Simulation summary

Formula & Symmetry & Case & Method & Remark & Result & lab value \\
\hline
I3InSn & R-3, rhombohedral & (11-20) surface, thickness t = 8.0 Å & EV93 & - & electron affinity 3.0 eV & - \\
Sb2Se2Te & R3m & Ir substituting for Sb (next to 6 Se), 1 in 14 & r2SCAN+rVV10 & - & theoretical widest gap near the Fermi level 0.382 eV; theoretical gap between filled and empty levels 0.382 eV & - \\
Ir2Rh & P4/mmm, tetragonal & neutral Ir_Rh center, 54-atom supercell, Ir-rich conditions & MACE-MPA-0 (machine-learned potential) & - & formation energy 0.0 eV & - \\
Ni3V & Pmmn, orthorhombic & (001) surface, thickness t = 8.7 Å & DFT-HSE06 & - & work function 4.9 eV & - \\
MgPdY & - & (001) surface slab, thickness t ≈ 13 Å (ordered-cell indices), Lu substitution at the outermost Y sites & SOGGA & - & work function 3.2 eV & - \\
CdS3Zn2 & Cmc2_1, orthorhombic & (110) surface, thickness t = 11.7 Å & HSE06@PBE & - & ionization potential 6.8 eV & - \\
IrZn8 & I4/mmm, tetragonal & (100) surface, thickness t = 4.1 Å & DFT-PBEsol & - & surface energy 1.1 J/m2 & - \\
Hf2S7Se3Zr3 & Cm, monoclinic & atomically thin sheet, number of layers: 2 & r2SCAN+rVV10 & - & hole mass (harmonic mean over directions) 0.244 m_e & - \\
Au2Ge2ScY & P3m1, trigonal & Ni_Au center (7-fold site), 1-in-8 replacement & DFT-r2SCAN & - & density of states within about 0.4 eV of the Fermi level 0.158 states/eV per atom & - \\
AgAu4 & C2/m, monoclinic & - & DFT-PBEsol & without LO-TO splitting & highest zone-center phonon 147 cm-1 & - \\
ordered AlP0.5As0.5 & - & (110) surface slab, thickness ≈ 8 Å, Sb substituted for the outermost As & SCAN+rVV10 & - & theoretical smallest direct gap 1.689 eV & - \\
LaNiRuGe2 & I-4m2 & - & optB88-vdW & - & density of states within about 0.2 eV of the Fermi level 0.615 states/eV per atom & - \\
Ag2Au4La & I4/mmm, tetragonal & - & DFT-PBEsol & - & density of states within about 0.4 eV of the Fermi level 0.488 states/eV per atom & - \\
Nb5Se4 & I4/m, tetragonal & (110) surface, thickness t = 7.0 Å & DFT-HSE06 & - & theoretical band gap 0.0 eV & bulk Nb5Se4 (I4/m): band gap 0 eV (a metal, no gap) \\
Ga3Al3N4P2 & P-4m2 & C substituting for P, 1 in 8 & DFT-HSE06 & doubtful & net spin moment of the cell 0.000 μB; largest spin moment on one atom 0.000 μB & - \\
Ba2MoO6W & Fm-3m, cubic & - & DFT-PBEsol & - & magnetic moment 0.1 μB/atom & - \\
L12 AuCu3 & Pm-3m, cubic & W_Cu center, 1-in-24 replacement & DFT-r2SCAN & - & substitution energy 2.4 eV & - \\
Fe3PdPt2 & P4/mmm, tetragonal & (110) surface, thickness t = 7.6 Å & PBEsol+SOC & - & density of states within about 0.2 eV of the Fermi level 1.035 states/eV per atom; largest spin moment on one atom 3.078 μB; largest orbital moment on one atom, in size 0.118 μB & - \\
AgPdZr & P6_3/mmc, hexagonal & - & PET-OMAD-S (machine-learned potential) & - & shear modulus (Hill average) 27.25 GPa; Young's modulus (Hill average) 76.72 GPa; elastic constant C11 172.0 GPa; elastic constant C12 144.0 GPa; elastic constant C13 96.58 GPa; elastic constant C33 229.9 GPa & - \\
Ag2GeHgS2Te2 & Fmm2, orthorhombic & - & DFT-PBEsol & - & density of states within about 0.4 eV of the Fermi level 0.138 states/eV per atom & - \\
I3Re & P2_1/m, monoclinic & Cl_I center (site 3 of 6), 1-in-18 replacement & DFT-HSE06 & doubtful: it includes the strain energy of another functional's geometry & substitution energy -0.7 eV & - \\
Mg3Nb6O11 & P-3m1, trigonal & Se_Mg center (6-fold site), 1-in-6 replacement & r2SCAN+rVV10 & - & net spin moment of the cell 2 μB; largest spin moment on one atom 0.119 μB & - \\
Al4As8Ga3In & Cm, monoclinic & Se_As center (site 5 of 8), 1-in-24 replacement & r2SCAN+D3(BJ)+SOC & doubtful: it includes the strain energy of another functional's geometry & substitution energy 0.7 eV & - \\
CrGa4 & Im-3m & neutral Cr vacancy, 25-atom cell & DFT-r2SCAN & - & density of states within about 0.4 eV of the Fermi level 0.364 states/eV per atom & - \\